Computed values

gamma′-trinickel aluminide (No. 221); rev-vdW-DF2; bulk modulus B0: 190 GPa [experiment: bulk modulus 173.9 GPa (L1_2)]
cubic sodium chlorate; HSE06; bulk modulus B0: 25 GPa [experiment: bulk modulus 25.58 GPa (cubic, 298 K, adiabatic, from single-crystal constants, ultrasonic pulse)]
rock-salt strontium monoselenide; r²SCAN; bulk modulus B0: 45 GPa [experiment: bulk modulus 46.7 GPa (298 K, isothermal)]
Ta4AlC3 (No. 194); r²SCAN; bulk modulus B0: 251 GPa [experiment: bulk modulus 261 GPa (high-pressure X-ray diffraction)]
rock-salt barium monoselenide; r²SCAN+D3; bulk modulus B0: 40 GPa [experiment: bulk modulus 36 GPa (NaCl type, mean cation polyhedral modulus, equals crystal's by symmetry)]
zinc-blende BP (F-43m); BLYP; bulk modulus B0: 148 GPa [experiment: bulk modulus 169 GPa]
monoclinic indium orthotantalate; HSE06+D3; bulk modulus B0: 199 GPa [experiment: bulk modulus 179 GPa (powder, X-ray diffraction under pressure)]
dicalcium cuprate (No. 71); RPBE; bulk modulus B0: 99 GPa
manganese bismuth telluride (No. 166); optB88-vdW; bulk modulus B0: 32 GPa
zircon-type yttrium chromate(V); BLYP; bulk modulus B0: 118 GPa [experiment: bulk modulus 136 GPa (zircon, powder, 300 K, high-pressure XRD)]
alpha-chromium sesquioxide; MS2; bulk modulus B0: 232 GPa [experiment: bulk modulus 238 GPa (eskolaite (corundum), 298 K, isothermal, K' fixed at 4)]
phenakite (beryllium orthosilicate); HSE06; bulk modulus B0: 191 GPa [experiment: bulk modulus 212.8 GPa (isotropic average of measured elastic constants)]
Ca4Al6WO16 (I-43m); r²SCAN+D3 (remark: D3 may have made this false); bulk modulus B0: 90 GPa [experiment: Ca4Al6WO16 (sodalite type): bulk modulus 59 GPa]
zinc-blende ZnSe (No. 216); GGA-PBEsol; bulk modulus B0: 65 GPa [experiment: bulk modulus 62.5 GPa]
Re2C (No. 194); PBE0; bulk modulus B0: 452 GPa [experiment: bulk modulus 405 GPa (powder XRD under compression)]
B2 ruthenium monoaluminide; PET-MAD, Reuss's bound at 300 K, on a structure that the potential relaxed and DFT didn't; bulk modulus B0: 194 GPa [experiment: bulk modulus 208 GPa (polycrystal, experimental column of Table 8)]
CeRhAs (No. 62); optB88-vdW, Reuss's bound, as under hydrostatic pressure; bulk modulus B0: 94 GPa [experiment: bulk modulus 70 GPa (250 K, synchrotron powder XRD in a diamond anvil cell to 2.5 GPa)]
AlTi4N3 (P63/mmc); rVV10; bulk modulus B0: 196 GPa [experiment: bulk modulus 216 GPa (powder, synchrotron X-ray diffraction in a diamond anvil cell to 55 GPa)]
Cs2KMnF6 (Fm-3m); PBE0; bulk modulus B0: 34 GPa
trinickel phosphide (No. 82); HSE06; bulk modulus B0: 202 GPa [experiment: bulk modulus 195 GPa (schreibersite, 298 K, isothermal, 3rd-order Birch-Murnaghan fit, powder and single-crystal data combined, synchrotron XRD compression)]
B2 titanium nickelide; AM05; bulk modulus B0: 176 GPa [experiment: bulk modulus 140 GPa (B2)]
rhombohedral elemental antimony; r²SCAN+rVV10; bulk modulus B0: 40 GPa [experiment: bulk modulus 38.2 GPa (rhombohedral)]
Pt (Fm-3m); vdW-DF3-opt2; bulk modulus B0: 267 GPa [experiment: bulk modulus 278.3 GPa (298 K, isothermal)]
α-germanium; r²SCAN0; bulk modulus B0: 80 GPa [experiment: bulk modulus 77 GPa (diamond structure, single crystal)]